CaCu5-type LaCo5 (space group P6/mmm)
functional: GGA-PBE
volume: 14.5 A^3/atom
measured: volume 14.96 Å³/atom (diffraction)

ScGaAl2O6 (space group R3)
functional: GGA-PBEsol
volume: 9.5 A^3/atom

Ga$_3$AlN$_4$ (space group P$\bar{4}$3m), under biaxial strain of -2% in the (001) plane
functional: GGA-PBEsol
volume: 10.9 A^3/atom

In5AlN6 (space group R3)
functional: GFN1-xTB (tight binding)
volume: 16.5 A^3/atom

SnGe (space group P6$_3$mc)
functional: GGA-PBEsol
volume: 28.4 A^3/atom

alpha-titanium, pressure: 16 GPa
functional: r²SCAN
volume: 15.5 A^3/atom
measured: Ti (P63/mmc) at ambient pressure: volume 17.66 Å³/atom (diffraction)

fluorite-type nickel disilicide, pressure: 4.5 GPa
functional: PET-MAD-S 1.6 (machine-learned potential)
volume: 12.6 A^3/atom
measured: NiSi2 (Fm-3m) at ambient pressure: volume 13.17 Å³/atom (diffraction)

Pb2Sn4S3Se3 (space group P2/m), +0.8% biaxial strain in the (001) plane
functional: GGA-PBE
volume: 27.7 A^3/atom

InGaN$_2$ (space group P3m1), +1.2% axial strain in the [1$\bar{1}$00] direction
functional: GFN1-xTB (tight binding)
volume: 15.0 A^3/atom

CeYNi$_6$B$_4$ (space group P6/mmm)
functional: GGA-PBEsol
volume: 11.0 A^3/atom

WGeSi (space group Cmcm), -1.6% uniaxial strain along [100]
functional: PET-OMAD-S (machine-learned potential)
volume: 14.0 A^3/atom

Cr$_2$As (space group P4/nmm), under biaxial strain of +2% in the (001) plane
functional: DFT-LDA
volume: 12.7 A^3/atom
measured: unstrained Cr2As (P4/nmm): volume 13.64 Å³/atom (diffraction)